Computed values

- MgZr₂Pt₂ (P4/mbm), V_Mg×, supercell size: 30 atoms, reference: pure elements: vdW-DF2 (remark: doubtful: it includes the strain energy of another functional's geometry) formation energy 1.46 eV
- Pt5Ni (Cmmm): optB86b-vdW density of states within about 0.2 eV of the Fermi level 1.662 states/eV per atom, spin polarisation near the Fermi level -26.96 %, largest spin moment on one atom 0.641 μB
- orthorhombic CuGeO3 (Pmma), Bi substituting for Cu, 1 in 6: vdW-DF2 (remark: not the ground state; doubtful: the moment doesn't fit the electron count, so bands are partly filled on this k-mesh) theoretical widest gap near the Fermi level 0.668 eV, theoretical gap between filled and empty levels 0.000 eV [measured: undoped CuGeO3 (Pmma): optical gap = 3.5 eV (roughly, at an unstated temperature, from the absorption edge)]
- SrMg₂In₉ (P4/mmm), In_Mg×, supercell size: 24 atoms: r2SCAN-L density of states within about 0.4 eV of the Fermi level 0.443 states/eV per atom
- LaYPt₂ (Amm2), (010) surface, 7.6 Å slab: r2SCAN meta-GGA work function 3.15 eV
- Sr₂ZnSb₂ (Ibam), Te_Sb, 1-in-12 replacement: r2SCAN+D3(BJ)-ATM theoretical widest gap near the Fermi level 0.242 eV, theoretical gap between filled and empty levels 0.000 eV
- NaBeP (P63/mmc), (11-20) surface, 5.5 Å film: SOGGA ionization potential 4.57 eV
- CrTaC₂ (P4/mmm), (110) surface, 4.3 Å slab: DFT (PBEsol) work function 3.89 eV
- RbY₂TlS₄ (P6̄m2): DFT (PBEsol) hole mass (harmonic mean over directions) 0.851 m_e, shear modulus (Hill average) 27.64 GPa, Young's modulus (Hill average) 69.69 GPa, elastic constant C11 86.46 GPa, elastic constant C12 30.10 GPa
- WMoSTe₂Se (Pm): r2SCAN+D3(BJ) volume 22.9 Å³ per atom
- In₃Ga₂P₃Sb₂ (Cm), (010) surface, 8.4 Å slab: HSE06 hybrid DFT theoretical band gap 1.65 eV
- Nb₆Ru₇ (R3̄m), (101̄1) surface, 13.1 Å slab: r2SCAN+SOC density of states within about 0.2 eV of the Fermi level 0.937 states/eV per atom
- Ga₅As₄Sb (I4̄), Sbᵢ×, supercell size: 40 atoms, reference: pure elements: DFT-LDA (remark: doubtful: it includes the strain energy of another functional's geometry) formation energy 3.34 eV
- SnSi₄C₂Ge₃ (Cm), Bi_Si (next to 2 C), 1-in-12 replacement: HSE06 hybrid DFT density of states within about 0.4 eV of the Fermi level 0.122 states/eV per atom
- Zr6CoAs2 (P31m), neutral Co interstitial, 27-atom cell: HSE06 hybrid DFT density of states within about 0.4 eV of the Fermi level 0.561 states/eV per atom
- SrAu₂Zn₂ (I4/mmm), Cd_Zn, with 25% cadmium: DFT-LDA density of states within about 0.4 eV of the Fermi level 0.403 states/eV per atom
- CuGe₃As₄ (Pmn2₁), Ga_As (site 1 of 3), 1-in-16 replacement: vdW-DF2 density of states within about 0.4 eV of the Fermi level 0.303 states/eV per atom
- YScPd₂ (Fm3̄m), (110) surface, 9.5 Å slab: r2SCAN meta-GGA work function 3.23 eV
- YGaCO (C2/m): DFT (PBEsol) volume 13.4 Å³ per atom
- CdIn₂O₄ (I4₁/amd), Co_Cd, 1-in-4 replacement: DD-PBE0 (remark: doubtful) theoretical widest gap near the Fermi level 2.272 eV
- HfZr₃S₈, Te_S (next to 3 Zr) in a sheet, 1-in-24 replacement: HSE06 hybrid DFT theoretical widest gap near the Fermi level 1.726 eV, theoretical gap between filled and empty levels 1.726 eV
- MoRh2Zn (P4/mmm), (110) surface, 7.9 Å film: TM density of states within about 0.2 eV of the Fermi level 0.761 states/eV per atom
- BaSr₂Cu (R3̄m), (112̄0) surface, 6.5 Å slab: r2SCAN+SOC density of states within about 0.2 eV of the Fermi level 1.408 states/eV per atom
- Ge₂TeSe (P4/mmm): DFT-LDA shear modulus (Hill average) 49.99 GPa, Young's modulus (Hill average) 119.2 GPa, Poisson's ratio (Hill average) 0.192